BaFe2HfO6 (space group R3)
functional: PBEsol
remark: doubtful
hole mass (harmonic mean over directions): 2.070 m_e

SnGe3Se3Te (space group Pm), -0.75% uniaxial strain along [010]
functional: rev-vdW-DF2
remark: doubtful
mean electron effective mass: 0.24 electron masses

CoPdSi4 (space group R-3m), -3% uniaxial strain along [0001]
functional: r2SCAN
energy relative to the unstrained cell: 4.995 meV/atom
uniaxial stress, positive in tension: -3.608 GPa

LaTaO4 (space group P-4m2), on the lattice of YTaO4
functional: HSE06@PBE
computed smallest direct gap: 3.795 eV

La2CoAlO6 (space group P4/mmm), +2% biaxial strain in the (100) plane
functional: AM05
remark: doubtful
density of states within about 0.2 eV of the Fermi level: 0.272 states/eV per atom

In2AlAs3 (space group Cc), +1% biaxial strain in the (010) plane
functional: PBEsol
energy relative to the unstrained cell: 1.918 meV/atom
mean in-plane stress, positive in tension: 1.177 GPa

W2MoVS8 (space group Pmm2), -1% uniaxial strain along [001]
functional: vdW-DF-C09
density of states within about 0.4 eV of the Fermi level: 0.241 states/eV per atom

YScFe4 (space group F-43m), -1.5% biaxial strain in the (001) plane, other dimensions held
functional: PBEsol
computed band gap: 0.00 eV

In5AlP6 (space group Cm), +3% uniaxial strain along [001]
functional: r2SCAN+D3(BJ)
hole mass (harmonic mean over directions): 0.207 m_e

Cr2TiS4 (space group C2/m)
functional: PBEsol
net magnetic moment: 0.84 μB per atom

BaZnOS (space group Cmcm)
functional: HSE06@PBE
computed band gap: 3.50 eV
experimental value: optical gap = 3.9 eV (give or take 0.3, at an unstated temperature, by diffuse-reflectance spectroscopy)

ordered Hf0.5Ti0.5O2 (space group P-4m2)
functional: HSEsol
computed smallest direct gap: 3.817 eV

ordered Ta0.5Nb0.5C (space group R-3m), on the lattice of TaMoC2
functional: rSCAN
density of states within about 0.2 eV of the Fermi level: 0.306 states/eV per atom
mean Fermi velocity: 8.026 10⁵ m/s

Mo2S3Se (space group P3m1), -3% uniaxial strain along [1-100]
functional: GFN1-xTB (tight binding)
remark: doubtful: it relaxed to a cell whose proportions differ from the given one's by over 8%
volume: 18.1 Å³ per atom

alpha-Ti (space group P63/mmc)
functional: MEAM (force field)
volume: 17.6 Å³ per atom
experimental value: volume = 17.66 Å³/atom (diffraction)

AlB2-type YB2 (space group P6/mmm)
functional: PBE
density of states within about 0.2 eV of the Fermi level: 0.323 states/eV per atom
mean Fermi velocity: 6.044 10⁵ m/s